First-principles data

compound	space group	system	functional	remark	result	observed
SiGe	P-6m2, no. 187	-	HSE06@PBE	-	computed smallest direct gap 1.083 eV	-
In4CdMgO8	F-43m, no. 216	neutral missing O atom (V_O) (next to 1 Cd and 3 In), 28-atom cell	HSE03	-	computed widest gap near the Fermi level 1.136 eV; computed gap between filled and empty levels 1.136 eV	-
Mn3CrO8	R-3m, no. 166	two-dimensional crystal, 1 layer	PBE+D3(BJ)	-	density of states within about 0.2 eV of the Fermi level 0.331 states/eV per atom; spin polarisation near the Fermi level 100 %; largest spin moment on one atom 2.842 μB	-
Mo2Nb	P-3m1, no. 164	-	MS2	doubtful: it includes the strain energy of another functional's geometry	formation energy 0.31 eV/atom	-
SnSi3C4	P3m1, no. 156	Ga replacing Sn (Ga_Sn), under -1.5% of biaxial strain in the (0001) plane (on the ordered crystal's own axes), 1 in 4	PBEsol	-	lattice constant a 3.147 Å; lattice constant c 10.54 Å; mean distance from the doped site to its 4 nearest neighbours 1.989 Å; change in volume per atom -0.435 %	-
α-germanium(II) selenide	Pnma, no. 62	two-dimensional crystal, 2 layers	rev-vdW-DF2	-	ionization potential 4.74 eV	GeSe (orthorhombic (GeS-type, Pnma)): ionisation energy 5.47 eV (photoemission)
Sn2SiGeS4Se4	C2, no. 5	-	PBEsol	-	formation energy -0.36 eV/atom	-
ScAlO3	R3c	-	SevenNet-l3i5 (machine-learned potential)	-	elastic constant C44 95.62 GPa; Poisson's ratio (Hill average) 0.279; longitudinal speed of sound in a polycrystal 8.885 km/s; transverse speed of sound in a polycrystal 4.920 km/s; elastic Debye temperature 756.2 K	ScAlO3 (perovskite, Pnma): longitudinal speed of sound 10.08 km/s (isotropic aggregate), transverse speed of sound 5.72 km/s (isotropic aggregate value)
GeSnO4	Cmmm, no. 65	-	HSE06@PBE	-	computed band gap 2.85 eV	-
SbBr3	C2/m	sheet, 2 layers	PBE+D3(BJ)	-	electron affinity 4.25 eV	-
Sn2Pb2SeS5	-	two-dimensional crystal	rev-vdW-DF2	-	energy of mixing from PbSnSe3 and PbSnS3 as such sheets 6.153 meV/atom	-
(100) CoFeB2 surface	Pmn21, no. 31	9.0 Å film	PBEsol	-	magnetic moment 0.27 μB/atom	-
CuInO2	P3m1	-	revPBE	-	volume 15.0 Å³/atom	CuInO2 (R-3m): volume 13.60 Å³/atom (diffraction)
tantalum(IV) carbide	P63mc, no. 186	neutral missing Ta atom (V_Ta) (site 2 of 2), 32-atom cell	PBEsol	-	density of states within about 0.4 eV of the Fermi level 0.382 states/eV per atom	-
(010) PdSeS surface	P212121, no. 19	5.8 Å film	PBEsol	-	mean distance to the nearest neighbour 2.272 Å; distance between the film's outermost nuclei 4.522 Å; shortest distance between two atoms 2.266 Å	-
(010) Ti2W3NbC6 surface	C2/m, no. 12	9.2 Å film	PBE	-	density of states within about 0.2 eV of the Fermi level 0.418 states/eV per atom	-
NbTa5	P2/m, no. 10	-	PBE	-	density of states at the Fermi level 1.245 states/eV per atom	-
AlInN2	-	(010) surface slab, about 12 Å thick (on the ordered crystal's own axes), with Sc for the outermost In	r2SCAN	-	computed band gap 1.59 eV	-
(010) Mo2GeSi3 surface	Amm2, no. 38	6.8 Å film	PW91	-	computed band gap 0.00 eV	-
(110) Re2W5 surface	C2/m, no. 12	4.3 Å film	PBEsol	-	computed band gap 0.00 eV	-
(001) NaCl-type yttrium monoarsenide surface	-	17.2 Å film	WC	doubtful: it includes the strain energy of another functional's geometry	surface energy 0.80 J/m2	-
(111) fluorite-type cobalt disilicide surface	-	18.6 Å film	PBE	-	surface energy 1.45 J/m2	-
(11-20) AlAg surface	P-6m2, no. 187	5.8 Å film	PBEsol	-	density of states within about 0.2 eV of the Fermi level 0.332 states/eV per atom	-
MoWTa2N4	P-6m2, no. 187	Pb replacing W (Pb_W), 1 in 4	PBE	-	density of states within about 0.4 eV of the Fermi level 0.396 states/eV per atom	-